Computed values

Calculations on Au₈Pt₂NbTa (C2/m, no. 12) (lattice parameters set to TaNbPt₂Pd₈ values) with SG4 yield a DOS near E_F (about ±0.4 eV) of 0.633 states/eV per atom. With HSE06 hybrid DFT, we obtain for In₃CuY (Fmm2, no. 42) a DOS near E_F (about ±0.4 eV) of 0.214 states/eV per atom. Calculations on PbRh₄Li₄Si₃ (I4mm, no. 107) with OFR2 yield a DOS near E_F (about ±0.4 eV) of 0.233 states/eV per atom. Calculations on WMo₂Ta₆Ti₃ (Immm, no. 71) with HSE06 hybrid DFT yield a DOS near E_F (about ±0.4 eV) of 0.866 states/eV per atom and a ΔE_mix vs. Immm TiTa₂Mo and Immm TiTa₂W of 0.423 meV per atom. With OFR2, we obtain for NbTaHf₂Si₂ (Immm, no. 71) a DOS near E_F (about ±0.4 eV) of 0.486 states/eV per atom. With r2SCAN meta-GGA, we obtain for Fe2CoIr6 (P-31m) a DOS near E_F (about ±0.4 eV) of 0.881 states/eV per atom, an electron spin polarization in an energy window around E_F of -2.83 %, a highest phonon frequency at q = 0 for the cell used in the calculation of 288.4 cm-1, a largest single-site spin moment (m_max) of 3.123 μ_B and a ΔE_mix vs. P3̄m1 FeIr₂ and P3̄m1 CoIr₂ of -19.33 meV per atom. With HSE06 hybrid DFT, we obtain for GaIn₅Ba₄Si₂ (Imm2, no. 44) a DOS near E_F (about ±0.4 eV) of 0.386 states/eV per atom. With DFT (PBEsol), we obtain for Cu₄CdCaO₆ (Pmm2, no. 25) ((100) in-plane biaxial strain of +1.5%) a DOS near E_F (about ±0.4 eV) of 0.292 states/eV per atom, a strain energy per atom of 1.655 meV per atom and an average in-plane stress (tensile positive) of 1.511 GPa. Calculations on Al₄W₂Nb₅Ti (I4mm, no. 107) (under +3.6% shear between [110] and [001]) with AM05 yield a DOS near E_F (about ±0.4 eV) of 0.755 states/eV per atom. Calculations on CSi₅ (C2/m, no. 12) with DFT-LDA yield a DOS near E_F (about ±0.4 eV) of 0.078 states/eV per atom. With r²SCAN+SOC, we obtain for Ru₄Sr₂Ge₂AsP (Amm2, no. 38) a DOS near E_F (about ±0.4 eV) of 0.444 states/eV per atom. With MS-PBEl, we obtain for Al₆Ga₃Zr₂Hf (Fmmm, no. 69) (remark: doubtful: the cell isn't fully relaxed) a DOS near E_F (about ±0.4 eV) of 0.319 states/eV per atom and a ΔE_mix vs. I4/mmm HfGaAl₂ and I4/mmm ZrGaAl₂ of 0.367 meV per atom. With r2SCAN meta-GGA, we obtain for In₂AlCo₄Ge (Pmmm, no. 47) a DOS near E_F (about ±0.4 eV) of 0.506 states/eV per atom, an electron spin polarization in an energy window around E_F of -11.58 % and a largest single-site spin moment (m_max) of 0.909 μ_B. Calculations on Ru₂FeNb₉ (C2/m, no. 12) with DFT-LDA yield a DOS near E_F (about ±0.4 eV) of 0.722 states/eV per atom. When Co2B (I4/mcm) is measured, the ordered moment is 0.764 μB (for Co, saturation magnetization). With r2SCAN meta-GGA, we obtain for dicobalt boride (I4/mcm, no. 140) a DOS near E_F (about ±0.4 eV) of 0.647 states/eV per atom, an electron spin polarization in an energy window around E_F of -60.08 %, a highest phonon frequency at q = 0 for the cell used in the calculation of 529.3 cm-1 and a largest single-site spin moment (m_max) of 1.437 μ_B. With SCAN+rVV10, we obtain for Sn2Ge3Se6 (C2) a DOS near E_F (about ±0.4 eV) of 0.332 states/eV per atom.